monoclinic ordered Si₂.₅Ge₀.₅N₄ (space group Cc) ((001) plane strained biaxially by +1%) was studied in GFN1-xTB (tight binding), where its me* equals 1.10 mₑ.
orthorhombic Ge₂InSb₃Se₈ (space group C222) was studied in PET-OMat-S (machine-learned potential), where its E_f equals -0.19 eV per atom.
Within DFT-HSE06, Cs4BiTaCl12 (space group P-3m1) is found to have a theoretical E_gap of 2.28 eV.
Within SevenNet-l3i5 (machine-learned potential), trigonal cobalt silver aluminum phosphide (Co₂Ag₂AlP) (space group P3m1) (remark: without LO-TO splitting) is found to have a highest-frequency Γ mode without LO–TO splitting of 422 cm⁻¹.
Within GW (G0W0 from PBE), 2H delafossite CuGaO₂ ((0001) plane strained biaxially by -1%) is found to have a theoretical E_gap of 1.89 eV. Experimentally, unstrained CuGaO2 (phase not stated) has an optical gap of 3.6 eV (direct absorption edge, at F and L points).
HfZrTi2Se8 (space group Pmm2) (+1% biaxial strain in the (001) plane) was studied in DFT-PBEsol (remark: doubtful: the average over energy may be far from the value at the Fermi level itself, and can even change the other way), where its DOS within ~0.4 eV of EF equals 0.338 states/eV per atom.
Within SevenNet-0 (machine-learned potential), In2TeN (space group R-3m) is found to have a cell volume per atom of 21.4 A^3/atom.
Within DFT-PBEsol, monoclinic ordered CuIn₀.₇₅Ga₀.₂₅O₂ (space group P2/m) (under uniaxial strain of +3% in the [100] direction) is found to have a total energy per atom referenced to zero strain of 4.790 meV per atom and an axial stress under uniaxial loading (tensile positive) of 4.111 GPa.
Within DFT-PBE, h-BN (space group P63/mmc) (-2.4% uniaxial strain along [11-20]) (remark: doubtful) is found to have a mh* (harmonic average over directions) of 0.952 mₑ.
Within DFT-PBEsol, perovskite CdVO3 (space group Pnma) is found to have a net magnetic moment μ of 0.18 μ_B/atom.
cubic Rb₂S ((001) plane strained biaxially by -2%) was studied in GW (G0W0 from LDA), where its theoretical smallest valence-to-conduction band gap at the same k-point equals 3.946 eV.
Within DFT-PBEsol, rock-salt ZrN (space group Fm-3m) is found to have an elastic constant C44 of 121.9 GPa, a Poisson's ratio νH in the Hill approximation of 0.254, a longitudinal wave speed cL in a polycrystal of 8.066 km s⁻¹, a polycrystalline transverse sound velocity of 4.634 km s⁻¹ and a Debye temperature derived from elastic moduli of 673.3 K. When it is measured, the C44 is 138 GPa (rock salt), the Poisson's ratio is 0.25 and the Debye temperature is 515 K (calorimetric).
zinc-blende AlAs was studied in GFN1-xTB (tight binding), where its cell volume per atom equals 21.7 A^3/atom. Experiment gives it a volume of 22.67 Å³/atom (diffraction).
Within GFN1-xTB (tight binding), hexagonal tungsten niobium rhenium sulfide (WNb₂ReS₈) (space group P6̄m2) (remark: without LO-TO splitting) is found to have a highest-frequency Γ mode without LO–TO splitting of 429 cm⁻¹.
Within SCAN, tetragonal lithium indium antimonide (Li₂InSb) (space group P4/mmm) ((001) plane strained biaxially by +1.6%) (remark: doubtful) is found to have a mean Fermi velocity ⟨vF⟩ of 10.40 10⁵ m/s.
monoclinic YBiH₂O₄ (space group Pm) was studied in DFT-PBE (remark: doubtful), where its mh* (harmonic average over directions) equals 1.905 mₑ.
Within mBJ, rhombohedral ScBN₂ (space group R3m) is found to have a mh* (harmonic average over directions) of 3.158 mₑ.
Within DFT-PBE, monoclinic intermetallic MnCu₅ (space group P2/m) is found to have a smallest first-neighbour distance of copper of 2.558 Å and a maximum first-shell bond length around copper of 2.618 Å.
Within DFT-PBE, monoclinic Ge₃Sc₂Se₃Te₃ (space group C2/m) (pressure: 1 GPa) (remark: doubtful: the gap is so narrow that the bands may be inverted) is found to have a mh* (harmonic average over directions) of 0.340 mₑ.
AlB5N4P2 (space group Cm) was studied in PBE+D3(BJ), where its lattice parameter along the a axis equals 14.47 Å, its b lattice parameter equals 2.795 Å, its lattice parameter c equals 9.047 Å, its mass per unit volume equals 2.252 g cm⁻³, its mean nearest-neighbour distance equals 1.569 Å and its cell angle beta (conventional cell) equals 126.7 deg.
Within DFT-PBE, Co (space group Im-3m) is found to have a DOS within ~0.2 eV of EF of 1.512 states/eV per atom, a mean Fermi velocity ⟨vF⟩ of 3.181 10⁵ m/s, a spin polarisation of the electronic states near the Fermi level of -80.76 % and a largest local magnetic moment (spin contribution) of 1.779 μB. Experiment gives Co (Im-3m) an ordered moment of 1.7 μB (film, for Co).
Within DFT-HSE06, monoclinic ordered Cd₀.₆Hg₀.₄S₀.₄Te₀.₆ (space group Cm) ((001) plane strained biaxially by -3%) (remark: doubtful: it includes the strain energy of another functional's geometry) is found to have a total energy per atom referenced to zero strain of 26.18 meV per atom.
Within DFT-PBEsol, CrNbN2 (space group P4/mmm) (+1.6% uniaxial strain along [001]) is found to have a lattice parameter along the a axis of 3.020 Å, a lattice parameter c of 4.287 Å, a mass per unit volume of 7.344 g cm⁻³, a mean nearest-neighbour distance of 2.135 Å, a smallest first-neighbour distance of nitrogen of 2.135 Å and a maximum first-shell bond length around nitrogen of 2.143 Å.
Within DFT-PBEsol, hexagonal Li₃Sb is found to have a cell volume per atom of 19.3 A^3/atom. In the lab, it shows a volume of 19.88 Å³/atom (diffraction).
Within DFT-r2SCAN, cubic intermetallic Li₂PdIn (space group F4̄3m) (pressure: 5 GPa) is found to have a cell volume per atom of 15.0 A^3/atom.
Within rev-vdW-DF2, rhombohedral TiSSe (space group R3m) is found to have a cell volume per atom of 20.9 A^3/atom.
Within r2SCAN+rVV10, orthorhombic silver iron oxide (AgFeO₂) (space group Cmcm) (under uniaxial strain of +1% in the [100] direction) is found to have a theoretical E_gap of 0.93 eV. As measured, unstrained AgFeO2 (3-layer polytype, R-3m) has an optical gap of 1.82 eV (powder, diffuse reflectance).
orthorhombic europium zinc germanide (EuZnGe) (space group Immm) was studied in MACE-MPA-0 (machine-learned potential), where its E_f equals -0.53 eV per atom.
A sheet of InGaS2 (on the lattice of InGaSe2) was studied in r2SCAN+D4 (remark: doubtful), where its ionization potential (IP) equals 6.43 eV.
A sheet of platinum zirconium titanium sulfide (PtZrTiS₆) (in-plane strain: +0.75%, biaxial) was studied in DFT-r2SCAN, where its mean nearest-neighbour distance equals 2.438 Å, its thickness d from the bottommost to the topmost atom equals 2.820 Å, its smallest first-neighbour distance of sulfur equals 2.419 Å and its maximum first-shell bond length around sulfur equals 2.568 Å.
MgO (space group Fm-3m) (+1.5% uniaxial strain along [111]) was studied in DFT (LDA), where its me* equals 0.36 mₑ.
NbTi3O8 (space group C2/m) (+2.4% uniaxial strain along [100]) was studied in revTPSS, where its net magnetic moment μ equals 0.06 μ_B/atom.